Calculated properties

ordered Hf0.5Ti0.5Fe4Zn (space group P-4m2), 2/2 superlattice by SevenNet-l3i5 (machine-learned potential) -> average volume per atom 12.6 Å³/atom
D023 ZrAl3 (space group I4/mmm) by DFT-LDA -> formation energy from the elements -0.53 eV/atom [expt.: formation enthalpy = -206.4 kJ/mol (D023 tetragonal (tI16), 298 K, solution calorimetry in liquid Al)]
Zr2Ti2Mn3Rh (space group P4/mmm), 4/4 superlattice by WC (remark: doubtful: the result may owe much to the strain of another method's geometry) -> largest local spin magnetic moment μ_spin 2.833 μB
CsRbCaMgSb2 (space group Pmm2), 1 + 1 superlattice by DFT-LDA (remark: doubtful: it includes the strain energy of another functional's geometry) -> formation energy from the elements -0.74 eV/atom
Sb2S2Te, atomically thin sheet, parallel-stacked bilayer, S on top of S by TASK -> ionisation energy 5.92 eV
ordered Hf2Zr1.5Ti1.5Rh (space group R-3m), 2/2 superlattice by GGA-PBEsol -> formation energy from the elements -0.25 eV/atom
Ni2Ga2Al (space group P-3m1) by PBEsol+DMFT -> largest paramagnetic-state d-shell local moment at long times 0.027 μB, maximum instantaneous local moment of a d shell 0.952 μB, mass enhancement factor 1.123
HfPtNi4 (space group F-43m) by GGA-PBEsol -> formation energy from the elements -0.55 eV/atom
CuAlBr4 (space group I-4) by PET-OMAD-S (machine-learned potential) -> formation energy from the elements -0.94 eV/atom
AgCu6In (space group P-6m2) by PET-MAD-S 1.6 (machine-learned potential) -> formation energy from the elements 0.06 eV/atom
LaCoInGaBi (space group Pmmm), 1/1 superlattice by vdW-DF -> formation energy from the elements -0.35 eV/atom
LiCoIrSi (space group F-43m), 1 + 1 superlattice by r2SCAN meta-GGA -> Debye characteristic temperature from elastic data 507.1 K
ordered ZnS0.5Se0.25Te0.25 (space group I-4) by SevenNet-0 (machine-learned potential) -> average volume per atom 23.3 Å³/atom
LaPtGe2 (space group Cmcm) by GGA-PBEsol -> formation energy from the elements -0.98 eV/atom
Zr2PtCo3Si2Ge2 (space group Pm), 2/2 superlattice by GGA-PBEsol -> average volume per atom 14.3 Å³/atom
HfSSe, atomically thin sheet, parallel bilayer, Se-on-Hf stacking by rev-vdW-DF2 -> calculated smallest direct gap 1.528 eV